## cubic TlPtTiLi (space group F-43m)
DFT-HSE06 results
calculated VBM–CBM gap: 1.20 eV

## cubic HgF2 (space group Fm-3m)
DFT-PBEsol results
Hill-averaged shear modulus G_H: 13.85 GPa
modulus of elasticity (Hill average): 39.74 GPa
single-crystal elastic constant C11: 151.7 GPa
single-crystal elastic constant C12: 76.63 GPa
single-crystal elastic constant C44: 6.02 GPa

## trigonal W3TiS6Te2 (space group P3m1)
rVV10 results
single-crystal elastic constant C33: 55.11 GPa
single-crystal elastic constant C44: 9.98 GPa
VRH Poisson's ratio: 0.260

## tetragonal Ni2PdPtSi2 (space group P4mm)
OFR2 results
electronic density of states near the Fermi level (within about 0.2 eV): 0.154 states/eV per atom

## tetragonal NbCsRb2O4 (space group I-42m)
DFT-HSE06 results
volume per atom: 25.3 Å³ per atom

## tetragonal Sc2Sr3O6 (space group I4/mmm)
PET-MAD-S 1.6+D3(BJ) (machine-learned potential) results
remark: without LO-TO splitting
maximum zone-center phonon frequency (no LO-TO splitting): 668 cm^-1

## cubic Cu4SnIn (space group F-43m)
DFT-HSE06 results
remark: without LO-TO splitting
maximum zone-center phonon frequency (no LO-TO splitting): 265 cm^-1

## cubic FeBaO3 (space group Pm-3m), (001) plane strained biaxially by -2.25%, remaining dimensions unchanged
DFT-PBEsol results
electronic density of states near the Fermi level (within about 0.2 eV): 0.225 states/eV per atom
spin polarization near E_F: -26.91 %
maximum local spin moment: 2.687 Bohr magnetons
ΔE vs. the undeformed cell: 15.64 meV/atom
average in-plane normal stress (+ tensile, − compressive): -10.13 GPa

## tetragonal Al2ZnW (space group I-4m2), ε_biax = +1% in the (001) plane
DFT-r2SCAN results
wavenumber of the lowest-lying optical phonon at the Brillouin zone centre (negative if imaginary): 137.8 cm^-1

## GaB2As3 (space group I-4m2)
TASK results
calculated VBM–CBM gap: 1.09 eV

## monoclinic AlInS2 (space group C2/m)
DFT-PBEsol results
wavenumber of the lowest-lying optical phonon at the Brillouin zone centre (negative if imaginary): 44.55 cm^-1

## orthorhombic AgSr2 (space group Pnnm)
vdW-DF-C09 results
wavenumber of the lowest-lying optical phonon at the Brillouin zone centre (negative if imaginary): 31.95 cm^-1

## trigonal SiSe2 (space group P-3m1)
rVV10 results
remark: without LO-TO splitting
maximum zone-center phonon frequency (no LO-TO splitting): 436 cm^-1
expt.: SiSe2 (bulk chain structure of edge-sharing tetrahedra, Ibam): highest zone-centre phonon 515 cm⁻¹ (Raman)

## trigonal Al2GaP2As (space group P3m1)
PET-OMAD-S (machine-learned potential) results
average lattice thermal conductivity at 300 K: 37.16 W m-1 K-1
κ_L perpendicular to c at 300 K: 40.98 W m-1 K-1
c-axis component of the lattice thermal conductivity tensor at 300 K: 29.52 W m-1 K-1
isotopically pure lattice thermal conductivity κ_pure at 300 K, averaged over x, y and z: 37.65 W m-1 K-1

## tetragonal MoNbN (space group P4/nmm), ε_biax = -1% in the (001) plane
r2SCAN+rVV10 results
electronic density of states near the Fermi level (within about 0.2 eV): 0.275 states/eV per atom
ΔE vs. the undeformed cell: 5.525 meV/atom
average in-plane normal stress (+ tensile, − compressive): -7.139 GPa

## triclinic AlAgGeSeS3 (space group P1)
DFT-r2SCAN results
largest normal-mode wavenumber at the simulation cell's Brillouin-zone center: 440.9 cm^-1
energy relative to the composition-weighted average of AgAlGeSe4 and AgAlGeS4 in their I-4 forms: 2.913 meV/atom

## monoclinic NaKS2O5 (space group P2_1/m)
DFT-PBEsol results
remark: doubtful
harmonic mean of the directional hole effective masses: 9.100 m₀

## tetragonal HfSiO4 (space group I4_1/amd), ε_[001] = +1%, uniaxial
DFT-r2SCAN results
wavenumber of the lowest-lying optical phonon at the Brillouin zone centre (negative if imaginary): 147.4 cm^-1

## ScHfRh2 (space group Fm-3m)
DFT-r2SCAN results
remark: without LO-TO splitting
maximum zone-center phonon frequency (no LO-TO splitting): 239 cm^-1

## AlInSbBi (space group Pmm2)
r2SCAN+SOC results
volume per atom: 33.7 Å³ per atom

## orthorhombic GaAl4P3Se3 (space group Pmm2)
HSEsol results
calculated VBM–CBM gap: 1.68 eV

## Y3Sc2AlN6 (space group P3m1)
PET-OMat-S (machine-learned potential) results
remark: without LO-TO splitting
maximum zone-center phonon frequency (no LO-TO splitting): 612 cm^-1

## tetragonal AlKSiO4 (space group I-4), ε_biax = +1.2% in the (110) plane
HISS results
calculated VBM–CBM gap: 7.28 eV

## TiSb2 (space group P4/nmm)
TPSS results
calculated VBM–CBM gap: 0.00 eV

## LaPtSbO6 (space group P312)
DFT-r2SCAN results
remark: doubtful
CBM effective mass: 2.83 m₀

## monoclinic Nb2SrO6 (space group C2/m)
DFT-r2SCAN results
ΔH_f: -3.11 eV/atom

## Nb6RhPt (space group Pm-3)
DFT-PBEsol results
calculated VBM–CBM gap: 0.00 eV

## tetragonal Sr2Ca2SbBiO (space group I4mm), ε_[001] = +1%, uniaxial
DFT-r2SCAN results
wavenumber of the lowest-lying optical phonon at the Brillouin zone centre (negative if imaginary): 64.60 cm^-1

## tetragonal Zr2Sb (space group I4/mmm)
DFT-HSE06 results
electronic density of states near the Fermi level (within about 0.4 eV): 0.528 states/eV per atom

## tetragonal Al3In2P5 (space group I-4m2), 3 GPa
HISS results
calculated VBM–CBM gap: 2.29 eV

## monoclinic Cd3MgS2Te2 (space group Pm)
DFT-r2SCAN results
wavenumber of the lowest-lying optical phonon at the Brillouin zone centre (negative if imaginary): 30.90 cm^-1

## cubic Zn3PdN (space group Pm-3m)
r2SCAN+rVV10 results
electronic density of states near the Fermi level (within about 0.2 eV): 0.351 states/eV per atom